First-principles data

Compound; Space group; Functional; Result; measured
karrooite (MgTi2O5); Cmcm; r2SCAN, quasi-harmonic to first order; "mean linear thermal expansion coefficient at room temperature from r2SCAN 7.2 ×10⁻⁶ K⁻¹; linear thermal expansivity α averaged from 300 K to 1000 K using the r2SCAN meta-GGA 8.8 ×10⁻⁶ K⁻¹; mode-averaged Grüneisen parameter at room temperature calculated with the r²SCAN functional 1.38; (∂P/∂T)_V at room temperature (r2SCAN) 3.69 MPa/K; linear thermal expansion coefficient along the a axis at room temperature (r2SCAN) 3.2 ×10⁻⁶ K⁻¹; αb (300 K, r2SCAN) 7.4 ×10⁻⁶ K⁻¹"; linear thermal expansion coefficient = 10.2 10⁻⁶/K (pseudobrookite, 298 to 873 K, in situ neutron powder diffraction), linear thermal expansion coefficient = 10 10⁻⁶/K (polycrystal, 99.9% dense, 323 to 1273 K, thermomechanical analysis)
OsRuLaSi2; I-4m2, no. 119; r2SCAN, quasi-harmonic to first order; "mean linear thermal expansion coefficient at room temperature from r2SCAN 7.1 ×10⁻⁶ K⁻¹; linear thermal expansivity α averaged from 300 K to 1000 K using the r2SCAN meta-GGA 7.6 ×10⁻⁶ K⁻¹; mode-averaged Grüneisen parameter at room temperature calculated with the r²SCAN functional 1.28; (∂P/∂T)_V at room temperature (r2SCAN) 2.67 MPa/K; linear thermal expansion coefficient along the a axis at room temperature (r2SCAN) 4.7 ×10⁻⁶ K⁻¹; αb (300 K, r2SCAN) 4.7 ×10⁻⁶ K⁻¹"; -
Au6Hf11N6; Pmmn, no. 59; r2SCAN, quasi-harmonic to first order; "mean linear thermal expansion coefficient at room temperature from r2SCAN 8.2 ×10⁻⁶ K⁻¹; linear thermal expansivity α averaged from 300 K to 1000 K using the r2SCAN meta-GGA 8.9 ×10⁻⁶ K⁻¹; mode-averaged Grüneisen parameter at room temperature calculated with the r²SCAN functional 1.95; (∂P/∂T)_V at room temperature (r2SCAN) 4.67 MPa/K"; -
V5S8; C2/m, no. 12; r2SCAN, quasi-harmonic to first order; "mean linear thermal expansion coefficient at room temperature from r2SCAN 12.1 ×10⁻⁶ K⁻¹; linear thermal expansivity α averaged from 300 K to 1000 K using the r2SCAN meta-GGA 13.0 ×10⁻⁶ K⁻¹; mode-averaged Grüneisen parameter at room temperature calculated with the r²SCAN functional 0.96; (∂P/∂T)_V at room temperature (r2SCAN) 1.85 MPa/K"; -
NaErPd6O8; Pm-3; r2SCAN, quasi-harmonic to first order; "mean linear thermal expansion coefficient at room temperature from r2SCAN 7.3 ×10⁻⁶ K⁻¹; linear thermal expansivity α averaged from 300 K to 1000 K using the r2SCAN meta-GGA 8.8 ×10⁻⁶ K⁻¹; mode-averaged Grüneisen parameter at room temperature calculated with the r²SCAN functional 1.38; (∂P/∂T)_V at room temperature (r2SCAN) 3.86 MPa/K"; -
Mn3TiN4; P4/mmm; r2SCAN, quasi-harmonic to first order; "mean linear thermal expansion coefficient at room temperature from r2SCAN 9.7 ×10⁻⁶ K⁻¹; linear thermal expansivity α averaged from 300 K to 1000 K using the r2SCAN meta-GGA 10.9 ×10⁻⁶ K⁻¹; mode-averaged Grüneisen parameter at room temperature calculated with the r²SCAN functional 1.51; (∂P/∂T)_V at room temperature (r2SCAN) 5.47 MPa/K"; -
PaDyO4; I41/amd, no. 141; r2SCAN, quasi-harmonic to first order; "mean linear thermal expansion coefficient at room temperature from r2SCAN 9.1 ×10⁻⁶ K⁻¹; linear thermal expansivity α averaged from 300 K to 1000 K using the r2SCAN meta-GGA 10.3 ×10⁻⁶ K⁻¹; mode-averaged Grüneisen parameter at room temperature calculated with the r²SCAN functional 2.24; (∂P/∂T)_V at room temperature (r2SCAN) 5.75 MPa/K"; -
Rh2BaSb2; C2/c, no. 15; r2SCAN+rVV10, quasi-harmonic to first order; "mean linear thermal expansion coefficient at room temperature from r2SCAN 10.3 ×10⁻⁶ K⁻¹; linear thermal expansivity α averaged from 300 K to 1000 K using the r2SCAN meta-GGA 10.5 ×10⁻⁶ K⁻¹; mode-averaged Grüneisen parameter at room temperature calculated with the r²SCAN functional 1.05; (∂P/∂T)_V at room temperature (r2SCAN) 1.72 MPa/K"; -
Au2Hf3C2; R-3m, no. 166; r2SCAN, quasi-harmonic to first order; "mean linear thermal expansion coefficient at room temperature from r2SCAN 8.2 ×10⁻⁶ K⁻¹; linear thermal expansivity α averaged from 300 K to 1000 K using the r2SCAN meta-GGA 8.9 ×10⁻⁶ K⁻¹; mode-averaged Grüneisen parameter at room temperature calculated with the r²SCAN functional 1.85; (∂P/∂T)_V at room temperature (r2SCAN) 4.20 MPa/K"; -
Sn2InCuCo2Ta2Hf; P3m1, no. 156; r2SCAN, quasi-harmonic to first order; "mean linear thermal expansion coefficient at room temperature from r2SCAN 7.5 ×10⁻⁶ K⁻¹; linear thermal expansivity α averaged from 300 K to 1000 K using the r2SCAN meta-GGA 7.8 ×10⁻⁶ K⁻¹; mode-averaged Grüneisen parameter at room temperature calculated with the r²SCAN functional 1.59; (∂P/∂T)_V at room temperature (r2SCAN) 3.44 MPa/K"; -
Ti2MnN3; P-3m1, no. 164; r2SCAN, quasi-harmonic to first order; "mean linear thermal expansion coefficient at room temperature from r2SCAN 9.5 ×10⁻⁶ K⁻¹; linear thermal expansivity α averaged from 300 K to 1000 K using the r2SCAN meta-GGA 11.1 ×10⁻⁶ K⁻¹; mode-averaged Grüneisen parameter at room temperature calculated with the r²SCAN functional 1.89; (∂P/∂T)_V at room temperature (r2SCAN) 6.45 MPa/K"; -
Sc2CaO4; Fd-3m, no. 227; r2SCAN, quasi-harmonic to first order; "mean linear thermal expansion coefficient at room temperature from r2SCAN 7.1 ×10⁻⁶ K⁻¹; linear thermal expansivity α averaged from 300 K to 1000 K using the r2SCAN meta-GGA 8.6 ×10⁻⁶ K⁻¹; mode-averaged Grüneisen parameter at room temperature calculated with the r²SCAN functional 1.26; (∂P/∂T)_V at room temperature (r2SCAN) 3.04 MPa/K"; -
alpha-quartz GeO2; P3221, no. 154; r2SCAN, quasi-harmonic to first order; "mean linear thermal expansion coefficient at room temperature from r2SCAN 8.1 ×10⁻⁶ K⁻¹; linear thermal expansivity α averaged from 300 K to 1000 K using the r2SCAN meta-GGA 9.6 ×10⁻⁶ K⁻¹; mode-averaged Grüneisen parameter at room temperature calculated with the r²SCAN functional 0.45; (∂P/∂T)_V at room temperature (r2SCAN) 0.95 MPa/K; linear thermal expansion coefficient along the a axis at room temperature (r2SCAN) 11.0 ×10⁻⁶ K⁻¹; αb (300 K, r2SCAN) 11.0 ×10⁻⁶ K⁻¹"; "GeO2 (amorphous): linear thermal expansion coefficient = 6 10⁻⁶/K (glass); GeO2 (phase not stated): linear thermal expansion coefficient = 6 10⁻⁶/K (in the basal plane, 300 K); GeO2 (rutile, P42/mnm): Grüneisen parameter = 1.166 (293 K, thermal, from Hill average bulk modulus, ultrasonic pulse)"
Hf8PdGe4Te8; R-3m, no. 166; r2SCAN, quasi-harmonic to first order; "mean linear thermal expansion coefficient at room temperature from r2SCAN 11.4 ×10⁻⁶ K⁻¹; linear thermal expansivity α averaged from 300 K to 1000 K using the r2SCAN meta-GGA 11.7 ×10⁻⁶ K⁻¹; mode-averaged Grüneisen parameter at room temperature calculated with the r²SCAN functional 1.20; (∂P/∂T)_V at room temperature (r2SCAN) 1.93 MPa/K"; -
Au2Mo3N2; P63/mmc, no. 194; r2SCAN, quasi-harmonic to first order; "mean linear thermal expansion coefficient at room temperature from r2SCAN 9.0 ×10⁻⁶ K⁻¹; linear thermal expansivity α averaged from 300 K to 1000 K using the r2SCAN meta-GGA 9.8 ×10⁻⁶ K⁻¹; mode-averaged Grüneisen parameter at room temperature calculated with the r²SCAN functional 2.31; (∂P/∂T)_V at room temperature (r2SCAN) 6.51 MPa/K; linear thermal expansion coefficient along the a axis at room temperature (r2SCAN) 8.8 ×10⁻⁶ K⁻¹; αb (300 K, r2SCAN) 8.8 ×10⁻⁶ K⁻¹"; -
MgMoO4; P-1; r2SCAN, quasi-harmonic to first order; "mean linear thermal expansion coefficient at room temperature from r2SCAN 10.8 ×10⁻⁶ K⁻¹; linear thermal expansivity α averaged from 300 K to 1000 K using the r2SCAN meta-GGA 12.5 ×10⁻⁶ K⁻¹; mode-averaged Grüneisen parameter at room temperature calculated with the r²SCAN functional 0.74; (∂P/∂T)_V at room temperature (r2SCAN) 1.69 MPa/K"; -